compound, symmetry, case, functional, remark, result, experiment
AgSnBi, F-43m, "substitutional Ca on the Ag site, 1 of 8 replaced", DFT (r2SCAN), -, substitution energy E_sub -1.0 eV, -
InSiS3, P-31m, "atomically thin sheet, 1 layer thick", HSE06+D3, -, calculated bandgap energy 2.9 eV, -
A15 Nb3Sn, -, "substitutional Zr on the Nb site, 1 of 24 replaced", DFT-PBEsol, "doubtful: the cells may differ in a second way, such as a distortion that only some of them made, so their differences needn't come from the stated change", substitution energy E_sub -0.1 eV, -
Sn2S3, -, "neutral Sn vacancy (6-fold site) in a sheet, 30-atom cell", DFT-PBEsol, doubtful, electron affinity (EA) 4.7 eV, -
Zn5SSe2Te2, Cm, -, hybrid DFT (HSE06), -, average volume per atom 25 Å³ per atom, -
YSc3GeBiTe2, Pm, -, DFT-PBEsol, -, E_form -1.1 eV atom⁻¹, -
CuIn2AsTe2, F222, -, DFT-PBEsol, doubtful: it relaxed to a cell whose proportions differ from the given one's by over 8%, C44 30.07 GPa; Poisson's ratio (Voigt–Reuss–Hill average) 0.317; vL (polycrystal) 3.738 km/s; isotropic aggregate VS 1.936 km/s; Debye temperature (elastic) 209.5 K, -
Pt2CuIn, I4/mmm, -, DFT-PBEsol, -, average volume per atom 15 Å³ per atom, -
W2NiB2, Immm, "(010)-oriented surface, thickness t = 9.1 Å", DFT-PBEsol, -, electron work function 5.2 eV, -
In2Au2Sn, P-3m1, "(10-11)-oriented surface, thickness t = 10.1 Å", DFT-PBEsol, -, γ_surf 0.7 J m⁻², -
Mg5PdZn2, Fmmm, "substitutional Ag on the Pd site, 1 of 4 replaced", DFT-PBEsol, -, substitution energy E_sub 0.9 eV, -
Ba3SrS2H4, Cm, -, SOGGA11-X, -, calculated bandgap energy 4.6 eV, -
Rb12Zn6PTe11, P1, -, DFT (LDA), -, maximum local spin moment 0.757 μ_B, -
W2Mo3S9Se, -, "neutral S vacancy defect (site 6 of 9) in a sheet, 30-atom supercell, elemental reference states", PET-OMat-S (machine-learned potential), -, E_f 3.0 eV, -
SeS, P2_12_12_1, "substitutional P on the S site (site 2 of 2), 1 of 16 replaced", TM, doubtful: it includes the strain energy of another functional's geometry, substitution energy E_sub 0.7 eV, -
SrTiPt2Al, I-4m2, "neutral Al antisite on the Ti site, 25-atom supercell, elemental reference states", DFT-PBEsol, -, E_f -0.6 eV, -
Fe3S4, C2/m, -, DFT (r2SCAN), -, average distance from Fe to its 6 nearest neighbors 2.312 Å, -
ZrTiO4, P-42_1m, -, MACE-MPA-0 (machine-learned potential), -, E_form -3.3 eV atom⁻¹, "ZrTiO4 (alloy, Pbcn): formation enthalpy = -2024 kJ/mol (298.15 K, oxide-melt solution calorimetry)"
Hf2Pt3S7Se3, Cm, "atomically thin sheet, 2-layer-thick film", HSE06+D3(BJ), -, CBM effective mass 0.46 m₀, -
Ti3Ru2Fe, P4/mmm, "substitutional Mn on the Ru site, with 25% manganese", hybrid DFT (HSE06), "doubtful: the average over energy may be far from the value at the Fermi level itself, and can even change the other way", density of states within about 0.4 eV of the Fermi energy 0.178 states/eV per atom, -
Mg5Sn2, Ibam, "(110)-oriented surface, thickness t = 13.1 Å", DFT (r2SCAN), -, density of states within about 0.2 eV of the Fermi energy 0.307 states/eV per atom, -
SrPtCuZn, R3m, -, DFT-PBEsol, doubtful, density of states within about 0.4 eV of the Fermi energy 0.370 states/eV per atom, -
ScIn2CrS6, R3, "neutral Sc-on-In antisite (site 1 of 2), 40-atom cell", DFT (r2SCAN), -, mean outward NN displacement Δr around the defect -0.033 Å; maximum host-atom displacement 0.052 Å, -
CoSn8, P31m, -, SG4, -, density of states within about 0.4 eV of the Fermi energy 0.581 states/eV per atom, -